First-principles data

Q: What does PBEsol give for a substitutional P impurity at the C site (P_C) in In2CS in P3m1 (1 in 9)?
A: The lattice constant a is 3.830 Å, the lattice constant c is 6.644 Å, the mean distance from the doped site to its 4 nearest neighbours is 2.531 Å and the change in volume per atom is 2.797 %.

Q: What does PBE+D3(BJ) give for Sb8Te3Se2S7 in Pm?
A: The formation energy is -0.27 eV per atom.

Q: What does HSE06 give for the (11-20) surface of CdMgTe2 in R3m (9.3 Å film)?
A: The theoretical band gap is 2.63 eV.

Task: estimate the PBE result for an ultrathin sheet of BiSbI3Br3 (remark: doubtful).
Answer: electron affinity 4.19 eV

Q: What does PBE+D3(BJ) give for an ultrathin sheet of β-GaS in P63/mmc (2 layers)?
A: The mean electron effective mass is 0.52 electron masses.

Task: estimate the rev-vdW-DF2 result for Zr2HfN3 in I4/mmm.
Answer: density of states within about 0.2 eV of the Fermi level 0.302 states/eV per atom

Task: estimate the PBE result for the (010) surface of ZnHgMg2O4 in Amm2 (12.0 Å film).
Answer: theoretical band gap 0.51 eV

Q: What does PBE give for a neutral Ti-on-Zr antisite (Ti_Zr) in Ti2Zr in P6/mmm (36-atom cell, Zr-rich) (remark: doubtful: it includes the strain energy of another functional's geometry)?
A: The formation energy is -0.26 eV.

Task: estimate the r²SCAN result for the (001) surface of HT-clinoenstatite MgSiO3 (9.8 Å film).
Answer: electron affinity 2.67 eV

Task: estimate the LDA result for the (100) surface of Zr2Si3Ge in C2 (4.5 Å film).
Answer: work function 4.25 eV

Q: What does PBEsol give for the (100) surface of TiYGe in P4/nmm (4.0 Å film)?
A: The surface energy is 1.65 J/m².

Q: What does PBEsol give for Cd3Th in P63/mmc?
A: The theoretical band gap is 0.00 eV.

Task: estimate the PW91 result for a substitutional Cl impurity at the S site (Cl_S) (site 3 of 3) in α′-Ga2S3 in Cc (1 in 18).
Answer: theoretical widest gap near the Fermi level 1.171 eV and theoretical gap between filled and empty levels 0.000 eV
When undoped Ga2S3 (Cc) is measured, the band gap is 3.2 eV.

Task: estimate the LDA result for the (110) surface of MoN in I4/mmm (8.0 Å film).
Answer: work function 4.00 eV
Experiment gives MoN (phase not stated) a work function of 5.33 eV (capacitor top electrode material).

Task: estimate the SevenNet-0 (machine-learned potential) result for a neutral Ge vacancy in Ge in I41/amd (under +1% of biaxial strain in the (001) plane, 32-atom cell, from the pure elements).
Answer: formation energy 0.97 eV
As measured, Ge (Fd-3m) has a vacancy formation energy of 2.01 eV (from quenched-in thermal acceptors, quenching and annealing).

Task: estimate the LDA result for a neutral vacant Ge site (Va_Ge) (site 4 of 4) in Ge4Si in C2/m (30-atom cell) (remark: doubtful).
Answer: net spin moment of the cell 0.000 μB

Q: What does PBE give for a (110) slab of PtFe (about 8 Å thick)?
A: The net magnetic moment is 1.69 μB per atom.

Q: What does AM05 give for Mo2W3Si10 in Fmmm (remark: doubtful: it includes the strain energy of another functional's geometry)?
A: The formation energy is -0.56 eV per atom.

Task: estimate the LDA result for a neutral vacant Ca site (Va_Ca) in sodalite-type Al6Ca4O13 (46-atom cell).
Answer: theoretical widest gap near the Fermi level 3.663 eV and theoretical gap between filled and empty levels 0.000 eV

Task: estimate the PBE+D3(BJ) result for a substitutional Nb impurity at the W site (Nb_W) (site 2 of 4) in W2SeTe3 in Pm (25% Nb).
Answer: density of states within about 0.4 eV of the Fermi level 0.366 states/eV per atom

Q: What does r2SCAN+rVV10 give for an ultrathin sheet of tetragonal SnO (1 layer)?
A: The electron affinity is 2.41 eV.
Experimentally, SnO (P4/nmm) has an electron affinity of 3.8 eV (printed film about 4 nm thick, UPS).

Q: What does PET-MAD-S 1.6 (machine-learned potential) give for CsCl-type KI?
A: The formation energy is -1.79 eV per atom.
Experimentally, KI (Fm-3m) has a formation enthalpy of -330 kJ/mol (298 K, thermochemical table).

Q: What does r²SCAN give for a neutral Hf vacancy in Hf3TiN4 in Pm-3m (32-atom cell)?
A: The density of states within about 0.4 eV of the Fermi level is 0.340 states/eV per atom.

Task: estimate the rVV10 result for SnSiO4 in Cmmm.
Answer: bulk modulus 221 GPa

Q: What does PBEsol give for a neutral As vacancy in GaAlAsSb in R3m (28-atom cell) (remark: doubtful)?
A: The mean outward shift of the defect site's first shell of neighbours is -0.530 Å and the largest shift of a host atom is 1.654 Å.

Q: What does PBE give for the (100) surface of Co5Fe2 in C2/m (11.8 Å film)?
A: The density of states within about 0.2 eV of the Fermi level is 1.109 states/eV per atom, the spin polarisation near the Fermi level is -72.21 % and the largest spin moment on one atom is 2.916 μB.

Q: What does PW91 give for a neutral Al-on-Cu antisite (site 1 of 2) in Cu3Al5 in Pmm2 (32-atom cell, Cu-rich) (remark: doubtful: it includes the strain energy of another functional's geometry)?
A: The formation energy is 0.49 eV.

Q: What does PBE give for Cd2SnSe2Te in P3m1?
A: The theoretical band gap is 0.00 eV.

Q: What does PBEsol give for the (11-20) surface of CSi3 in R3m (6.7 Å film)?
A: The mean distance to the nearest neighbour is 1.986 Å, the distance between the film's outermost nuclei is 6.464 Å and the shortest distance between two atoms is 1.831 Å.

Q: What does optB88-vdW give for the (010) surface of Ni2GeSi in Pmc21 (16.9 Å film)?
A: The work function is 4.64 eV.

Task: estimate the SevenNet-l3i5 (machine-learned potential) result for Cu2GaAlO4 in P-3m1.
Answer: formation energy -1.70 eV per atom

Q: What does LDA give for a neutral Cu vacancy (site 2 of 2) in BaCu3O4 in Cmmm (32-atom cell, from the pure elements) (remark: doubtful)?
A: The formation energy is 1.27 eV.